Calculated properties

Formula  Symmetry  Case  Functional  Remark  Result  measured
Bi$_{2}$Te$_{2}$Se  -  2D sheet  PBE  -  lattice constant a 4.331 Å; height between the outermost atoms 7.281 Å  -
GaSb-I  -  (110) face, 17.6 Å thick layer  HSE03  -  ionization potential 4.74 eV  ionisation energy = 4.76 eV (single crystal, (110) face, photoelectric threshold)
tetragonal CrFeAs  #129  (100) face, 8.9 Å thick layer  PBEsol  doubtful  surface energy 2.14 J/m²  -
CoSi2  P-3m1  (11-20) surface, 7.0 Å film  PBE  -  work function 4.66 eV  CoSi2 (Fm-3m): work function = 4.62 eV (polycrystal)
rhombohedral Cd$_{2}$AsPSe$_{6}$  #146  -  optB88-vdW  -  mean electron mass 0.17 electron masses  -
orthorhombic RuB$_{2}$  -  -  PW91  -  density of states within about 0.2 eV of the Fermi level 0.211 states/eV per atom  -
NbW  Cmmm  (010) surface, 20.5 Å film  PBE  -  work function 4.59 eV  -
L10 PdNi  P4/mmm  (110) surface, 9.4 Å film  PBEsol  -  work function 5.09 eV  -
orthorhombic MnFe$_{2}$Co  #44  (010) face, 8.1 Å thick layer  PBE  -  surface energy 2.39 J/m²  -
ferrite (Fe)  -  -  PBEsol  -  volume 10.8 Å³ per atom  volume = 11.64 Å³/atom (10 K, diffraction)
Cu3Au-type TiPt$_{3}$  -  (111) face, 4.5 Å thick layer  PET-OMat-S (machine-learned potential)  -  surface energy 1.52 J/m²  -
NbWTe4  P-6m2  neutral W vacancy, 24-atom cell  rev-vdW-DF2  -  mean outward shift of the defect site's first shell of neighbours -0.070 Å; largest shift of a host atom 0.149 Å  -